Simulation summary

With MACE-MPA-0+D3(BJ) (machine-learned potential), we obtain for Sb2SSeTe (R3m, no. 160) a C44 of 26.47 GPa and a Poisson's ratio ν$_{H}$ in the Hill approximation of 0.315. With PBE, we obtain for BiAlO$_{3}$ (R3m, No. 160) a crystal density of 8.151 g/cm^3, an average nearest-neighbor distance of 1.956 angstrom, a cell parameter a of 5.424 angstrom, a lattice parameter c of 6.811 angstrom and an average Al-site bond length (6 nearest neighbors) of 1.942 angstrom. When BiAlO3 (perovskite, R3c) is measured, the density is 8.201 g/cm³ (from unit-cell volume). Calculations on BiAs (P6$_{3}$/mmc, No. 194) with revPBE yield an E − E(R3m) of 118.6 meV/atom. With PET-OMat-S (machine-learned potential), we obtain for LiY$_{3}$Pd$_{2}$Mg$_{2}$ (R-3m, No. 166) a formation energy of -0.31 eV per atom. Calculations on Ca$_{4}$ZnBi (P4mm, No. 99) with PET-MAD-S 1.6 (machine-learned potential) yield a G$_{H}$ of 17.91 GPa, an isotropic Young's modulus in the Voigt–Reuss–Hill (VRH) scheme of 44.10 GPa, a C11 of 40.48 GPa, a C12 of 17.44 GPa, a C13 of 17.99 GPa and a C33 of 63.16 GPa. With PET-MAD-S 1.6 (machine-learned potential), we obtain for Ga$_{2}$PSb (R3m, No. 160) (biaxial ε$_{∥}$ = -3.6%, (11-20) plane) a volume per atom of 23.2 Å^3/atom. Calculations on RuFe2Pd (P4/mmm) (at 8 GPa) with PBEsol (remark: doubtful) yield a computed VBM–CBM gap of 0.00 eV. Calculations on LiMgNiF$_{6}$ (P-31c, No. 163) with r²SCAN yield a net magnetization of 0.11 μB per atom. Calculations on a sheet of Zn$_{3}$CoBr$_{8}$ with revTPSS yield a maximum atom-resolved spin moment of 2.514 μB. Calculations on wurtzite SiGe with r²SCAN (remark: doubtful: it includes the strain energy of another functional's geometry) yield a formation energy of 0.04 eV per atom. With PBEsol, we obtain for Ni2InSn (P4mm) (at 4 GPa) a computed VBM–CBM gap of 0.00 eV. Calculations on Zn5S4Se (I-4m2) (+1.2% biaxial strain in the (001) plane) with mBJ yield a computed VBM–CBM gap of 3.42 eV. With PBEsol, we obtain for Li$_{2}$MgPb (P6$_{3}$/mmc, No. 194) (biaxial ε$_{∥}$ = +1.2%, (10-10) plane) a volume per atom of 22.5 Å^3/atom. In experiments on unstrained Li2MgPb (Fm-3m), the volume is 19.49 Å³/atom (diffraction). Calculations on CuPt-type InGaAs$_{2}$ with MACE-MPA-0 (machine-learned potential) yield a bulk modulus K of 53 GPa. Calculations on BaFe$_{2}$Ta$_{2}$O$_{9}$ (I4/mmm, No. 139) with PBE+U yield a formation energy of -2.78 eV per atom. With PBE, we obtain for Ti$_{4}$FeIr$_{2}$Cu (R-3m, No. 166) a mean density of states in a window of roughly ±0.2 eV centred on E$_{F}$ of 0.718 states/eV per atom, a spin polarization around the Fermi energy of 32.25 % and a maximum atom-resolved spin moment of 1.201 μB. With PBE, we obtain for PdPtGaAl (P4mm) a volume per atom of 15.0 Å^3/atom. Calculations on Na$_{3}$MoF$_{6}$ (Fm-3m, No. 225) (at a pressure of 15 GPa) with PBEsol yield a maximum atom-resolved spin moment of 2.472 μB. With bond-order (force field), we obtain for zinc-blende CdTe (F-43m, No. 216) (biaxial ε$_{∥}$ = -2.4%, (001) plane) an E$_{strained}$ − E$_{unstrained}$ of 6.077 meV/atom and a mean in-plane normal stress in the tension-positive convention of -1.205 GPa. With HSE06@PBE, we obtain for Ta$_{3}$NbO$_{10}$ (Pm, No. 6) (biaxial ε$_{∥}$ = -2.4%, (010) plane) a computed E$_{g}$ (direct) of 4.086 eV. With PBE, we obtain for Nb$_{2}$W$_{2}$Mo (I4/mmm, No. 139) (biaxial ε$_{∥}$ = +3%, (001) plane) a volume per atom of 17.5 Å^3/atom. With LDA, we obtain for Zn$_{2}$Si$_{2}$Se$_{3}$Te$_{3}$ (Cm, No. 8) a formation energy of -0.11 eV per atom. Calculations on BaSrTi$_{2}$O$_{6}$ (P4mm, No. 99) with CHGNet 0.3.0 (machine-learned potential) yield a volume per atom of 12.9 Å^3/atom. With vdW-DF-cx, we obtain for MgSnO$_{3}$ (R3m, No. 160) a conduction-band effective mass of 0.18 m0.